First-principles data

compound & symmetry & system & experimental value & theory & calculated band gap [eV] \\
\hline
NaAgHgGeSSe$_{3}$ & P1 & biaxial ε$_{∥}$ = +1%, (010) plane & - & HSE06 & 1.2 \\
KN$_{3}$ & R$\bar{3}$m & - & - & HSE06 & 5.4 \\
PtPb$_{3}$SeTe$_{3}$ & R3m & - & - & HSE06 & 0.0 \\
In2B3P2Sb3 & Imm2 & on the lattice of In2B3As2Sb3 & - & HSE06 & 0.0 \\
Ba$_{3}$BSbO$_{3}$ & P6$_{3}$/mmc & - & - & r²SCAN0+SOC & 3.2 \\
Hf$_{2}$NiAu & P4mm & constrained to the Ti$_{2}$NiAu lattice & - & HSE06 & 0.0 \\
MgCd$_{2}$ZnS$_{4}$ & P$\bar{4}$2m & - & - & revM11 & 7.6 \\
Y$_{2}$Sc$_{2}$Se$_{3}$S & Pm & - & - & r2SCAN & 0.0 \\
Co$_{5}$Si & Cmmm & - & - & HSE06 & 0.0 \\
Al$_{2}$BiAsTe$_{4}$ & P2/m & - & - & r2SCAN & 0.0 \\
K$_{5}$CuO$_{4}$ & C2/m & - & - & HSE06 & 2.5 \\
SrGaP & P4/nmm & - & - & PBEsol+D3(BJ) & 0.0 \\
N & P6$_{3}$/mmc & +1.5% axial strain in the [11$\bar{2}$0] direction & N2 (Pa-3): optical gap = 8.5 eV (film, 6 K, VUV absorption) & LDA & 6.3 \\
PdCuAl$_{2}$ & P4/mmm & - & - & rMS-RPBEl & 0.0 \\
Rb2PdF3Cl & Amm2 & - & - & MGGAC & 2.2 \\
RbKBr$_{2}$ & R$\bar{3}$m & - & - & r²SCAN0+SOC & 6.4 \\